DFT results

Task: estimate the revTPSS result for PtSTe (space group F-43m).
Answer: volume 24.9 Å³/atom

Task: estimate the optB88-vdW+U+SOC result for LaCuF6 (space group No. 148) (remark: doubtful).
Answer: hole mass (harmonic mean over directions) 2.002 m_e

Task: estimate the GAM result for NiAgAl2 (space group No. 225).
Answer: bulk modulus 125 GPa

Task: estimate the LDA result for CrSe (space group I-4m2).
Answer: density of states within about 0.4 eV of the Fermi level 0.597 states/eV per atom, largest spin moment on one atom 3.007 μB, magnetocrystalline anisotropy (positive for an easy axis) 0.242 meV/atom, magnetocrystalline anisotropy per volume (positive for an easy axis) 2.001 MJ/m³ and orbital moment of the most magnetic element -0.011 μB
When CrSe (P63/mmc) is measured, the ordered moment is 2.9 μB (powder, for Cr, in the basal plane, neutron diffraction).

Task: estimate the PBEsol result for Fe2PtNi9 (space group Cmmm).
Answer: net magnetic moment 0.95 μB/atom

Q: What does LDA give for Mg4PbP2Bi2 (space group No. 123) (remark: doubtful: the average over energy may be far from the value at the Fermi level itself, and can even change the other way)?
A: The density of states within about 0.2 eV of the Fermi level is 0.621 states/eV per atom.

Task: estimate the rev-vdW-DF2 result for AsI2 (space group P-1).
Answer: bulk modulus 11 GPa

Q: What does PBEsol give for Hf2CrIr (space group No. 123)?
A: The volume is 16.5 Å³/atom.

Task: estimate the MS-PBEl result for LiLa2O3H (space group No. 71).
Answer: calculated smallest direct gap 3.051 eV

Q: What does r2SCAN give for Ti2SiGe (space group C2/m) (+0.5% biaxial strain in the (100) plane)?
A: The density of states within about 0.2 eV of the Fermi level is 0.515 states/eV per atom.

Task: estimate the r2SCAN result for PdPtS4 (space group No. 29).
Answer: calculated band gap 0.00 eV

Task: estimate the PBEsol result for Ba2Cd2AsSbF2 (space group No. 99).
Answer: shear modulus (Hill average) 25.49 GPa, Young's modulus (Hill average) 64.76 GPa, elastic constant C11 102.3 GPa, elastic constant C12 21.95 GPa and elastic constant C13 33.73 GPa

Q: What does mBEEF give for ScHf2VC4 (space group No. 10)?
A: The density of states within about 0.2 eV of the Fermi level is 0.172 states/eV per atom.

Q: What does rev-vdW-DF2 give for MgTiO3 (space group No. 99)?
A: The formation energy is -2.95 eV/atom.
In the lab, MgTiO3 (R-3) shows a formation enthalpy of -1570 kJ/mol, or -3.26 eV/atom (298 K, Kubaschewski's thermochemical tables).

Task: estimate the mBJ result for Cu2HgSiSSe3 (space group No. 8).
Answer: mean electron effective mass 0.16 m_e

Task: estimate the LDA result for K2OsBr6 (space group No. 225) (+2% uniaxial strain parallel to [111]).
Answer: density of states within about 0.2 eV of the Fermi level 0.601 states/eV per atom, spin polarisation near the Fermi level -83.94 % and largest spin moment on one atom 1.370 μB